Crystal, Symmetry, Case, Method, Remark, Result, experiment
orthorhombic Pd3Na2, "Immm, no. 71", -, HSE06, -, formation energy from the elements -0.1 eV atom⁻¹, -
TaAu, Cmme, -, r2SCAN, -, ρ_calc 17.83 g/cm³; mean nearest-neighbour distance 2.835 Å; lattice constant a 3.826 Å; b lattice parameter 4.246 Å; c-axis lattice parameter 8.666 Å; average distance from the Ta site to its 12 nearest neighbors 2.922 Å, -
rhombohedral InK3Cl6, "R-3, no. 148", -, PET-OMAD-S (machine-learned potential), -, bulk modulus B0 16 GPa, -
orthorhombic Ga3BP3Bi, "Amm2, no. 38", -, PBEsol, -, average volume per atom 20 Å^3/atom, -
cubic Zn2Ca, "Fd-3m, no. 227", -, AM05, -, average volume per atom 18 Å^3/atom, -
tetragonal TaBaNO2, "P4mm, no. 99", -, r2SCAN, -, average volume per atom 14 Å^3/atom, -
orthorhombic ZnPbS2, "Pmn21, no. 31", at 1 GPa, MACE-MPA-0 (machine-learned potential), without LO-TO splitting, highest Γ-point phonon frequency 305 1/cm, -
rhombohedral Al4HgAs4Se, "R3m, no. 160", -, optB88-vdW, -, theoretical minimum vertical band gap 0.997 eV, -
trigonal ReTiSSe3, "P3m1, no. 156", -, r²SCAN+rVV10, -, formation energy from the elements -0.7 eV atom⁻¹, -
BeZn4SeTe4, Imm2, +0.75% biaxial strain in the (001) plane, HSE06, -, theoretical bandgap energy 2.3 eV, -
monoclinic Ge2STe3, "Cm, no. 8", +1.6% biaxial strain in the (001) plane, rVV10, doubtful: it relaxed to a cell whose proportions differ from the given one's by over 8%, mean density of states in a window of roughly ±0.2 eV centred on EF 0.410 states/eV per atom; strain energy Es 2.321 meV per atom; mean biaxial stress (tension positive) 0.710 GPa, -
tetragonal Co2YSiSb, "I4mm, no. 107", -, SevenNet-l3i5 (machine-learned potential), -, frequency of the lowest Γ-point optical mode (negative values denote imaginary frequencies) 112.0 1/cm, -
BaSrNF, R3m, -, HSEsol, -, theoretical minimum vertical band gap 2.971 eV, -
monoclinic Mo2SeTe3, "Pm, no. 6", +1.5% uniaxial strain along [100], vdW-DF2, -, average volume per atom 29 Å^3/atom, -
orthorhombic SiC, "Cmmm, no. 65", +1.6% biaxial strain in the (001) plane, PBEsol+D3(BJ), -, average volume per atom 15 Å^3/atom, unstrained SiC (R3m): volume 10.36 Å³/atom (diffraction)
NaBiF4, I41/amd, -, PBEsol, -, theoretical minimum vertical band gap 4.760 eV, -
monoclinic Sc2Ag2S3Se, "C2, no. 5", -, r2SCAN, -, frequency of the lowest Γ-point optical mode (negative values denote imaginary frequencies) 25.18 1/cm, -
monoclinic PtTa5, "P2/m, no. 10", -, PBEsol, -, mean density of states in a window of roughly ±0.4 eV centred on EF 0.824 states/eV per atom, -
orthorhombic BiAuOTe, "Cmme, no. 67", at 3 GPa, HSE06, -, theoretical bandgap energy 0.5 eV, -
KSO4, P-1, -, PBE0, doubtful: it relaxed to a cell whose proportions differ from the given one's by over 8%, average volume per atom 16 Å^3/atom, volume 14.60 Å³/atom (diffraction)
CsCl-type InRh, -, -0.8% biaxial strain in the (110) plane, HISS, -, theoretical bandgap energy 0.0 eV, -
triclinic Sn2Ge7Si, "P1, no. 1", -, MACE-MPA-0 (machine-learned potential), -, bulk modulus B0 62 GPa, -
tetragonal Al2CaSe4, "I422, no. 97", -, TASK, doubtful, hole effective mass mh* harmonically averaged over directions 1.054 m_e, -
In3GaN2As2, Cm, -, HSE06, -, theoretical bandgap energy 0.0 eV, -
tetragonal Al4Co5MnFe2, "I4/mmm, no. 139", -, r2SCAN, -, net magnetization 1.2 μB per atom, -
tetragonal VLaNaO4, "P4/nmm, no. 129", -, PBEsol, not the ground state, mean density of states in a window of roughly ±0.4 eV centred on EF 0.460 states/eV per atom; degree of spin polarisation around EF 67.49 %; maximum atom-resolved spin moment 0.561 μ_B, -
monoclinic Zr3S3Se2Te, "Cm, no. 8", +0.75% biaxial strain in the (001) plane, r²SCAN+D3(BJ), -, maximum distance from Se to its first-shell neighbors 2.726 Å; strain along the (001) plane normal -0.371 %, -
monoclinic LiNa3Cs2AsP, "Pm, no. 6", -, PBEsol, -, Voigt–Reuss–Hill shear modulus 5.77 GPa; Young's modulus (Voigt–Reuss–Hill average) 15.46 GPa; maximum phonon frequency at Γ (simulation cell) 297.3 1/cm; mixing energy relative to Cs2Na3LiAs2 and Cs2Na3LiP2 in the Pm structure 2.461 meV per atom; Poisson's ratio (Voigt–Reuss–Hill average) 0.339; polycrystalline longitudinal elastic wave velocity vl 2.786 km s⁻¹, -
rhombohedral NaH, "R3m, no. 160", -, PET-OMat-S (machine-learned potential), -, average volume per atom 14 Å^3/atom, NaH (Fm-3m): volume 14.53 Å³/atom (diffraction)
monoclinic NbTa2S6, "Cm, no. 8", -, r²SCAN+D3(BJ), -, ρ_calc 6.144 g/cm³; mean nearest-neighbour distance 2.465 Å; lattice constant a 5.756 Å; b lattice parameter 9.970 Å; c-axis lattice parameter 6.391 Å; conventional unit cell angle β 107.5 degrees, -
tetragonal Zr3Y, "P4/mmm, no. 123", -, r²SCAN-L, -, theoretical bandgap energy 0.0 eV, -
Cd2Zn3O5, Cm, -, HSE06, -, lattice constant a 11.24 Å; b lattice parameter 3.348 Å; c-axis lattice parameter 8.262 Å; ρ_calc 6.172 g/cm³; mean nearest-neighbour distance 2.016 Å; conventional unit cell angle β 119.9 degrees, -